AgCuZnSnSe4 (C2), I-4 atomic arrangement by HSE12 => calculated band gap 1.2 eV; vs lab value: AgCuZnSnSe4 (alloy, I-4): band gap = 1.12 eV (film)
Mg2Sc6O (Fm-3m), ε_biax = -3.6% in the (001) plane, all other strains zero by DFT-HSE06 => calculated band gap 0.0 eV
C13H10N4S5 (C2), at p = 0.5 GPa by HSE06+D3(BJ) => calculated band gap 1.1 eV
Re5Si (Cmmm), on the lattice of Re5Ga by DFT-HSE06 => calculated band gap 0.0 eV
cristobalite-type PNO (I2_12_12_1) by DFT-r2SCAN => calculated band gap 5.8 eV
Tl2CdPbS4 (P4_2/mcm) by DFT-PBEsol => calculated band gap 0.0 eV
Bi2RuFeO6 (P4/mmm) by optB86b-vdW+U+SOC => calculated band gap 0.0 eV
LaTlInYSe4 (P2/m) by DFT-PBEsol => calculated band gap 0.6 eV
K2LiCrH6 (P-3m1) by DFT-HSE06 => calculated band gap 4.6 eV
BaGa2O4 (Pnma) by DFT-HSE06 => calculated band gap 3.8 eV
TiCrP (P-62m), ε_biax = +2.4% in the (0001) plane by HSEsol => calculated band gap 0.0 eV
FeNb2S6 (Cm), Cm configuration, 67% heteroatomic pairs by HISS => calculated band gap 2.0 eV
LuFeNO (P4/mmm), AFM ↑↓↑↓ by rev-vdW-DF2 => calculated band gap 0.0 eV
NbSn2S5Se (P3m1), uniaxial strain ∥ [11-20]: -1.5% by DFT-HSE06 => calculated band gap 0.0 eV
As2SSe2 (R-3m), at p = 4 GPa by r2SCAN+D3(BJ) => calculated band gap 0.3 eV; vs lab value: As2SSe2 (amorphous) at ambient pressure: optical gap = 1.94 eV
NiAuAgIn (I-4m2), at 6 GPa by DFT-PBEsol => calculated band gap 0.0 eV
Co3Pt2 (P-3m1), ε_biax = -1.5% in the (0001) plane by PBEsol+SOC => calculated band gap 0.0 eV
PbSiP2 (I-42d) by r2SCAN+SOC => calculated band gap 0.0 eV
Cr2NiAu (P4/mmm), +2.4% uniaxial strain along [110], other dimensions held by DFT-r2SCAN => calculated band gap 0.0 eV
Bi2GeO5 (Cmc21), -2.4% uniaxial strain along [010] by DFT-HSE06 => calculated band gap 3.8 eV; vs lab value: Bi2GeO5 (orthorhombic, Cmc21): optical gap = 3.35 eV (powder, nanostructure, from absorption edge near 370 nm, nanosheet microflowers, UV-vis diffuse reflectance)
MnFeCo3PtNi2 (P2/m) by HSE12 => calculated band gap 0.0 eV
C10H14N4O3 (P-1) by rVV10 => calculated band gap 2.4 eV
C20H20F6O4PS12 (P-1) by optB86b-vdW => calculated band gap 0.0 eV
ordered In0.6Ga0.4Sb0.2As0.8 (Cm) by DFT-HSE06 => calculated band gap 0.2 eV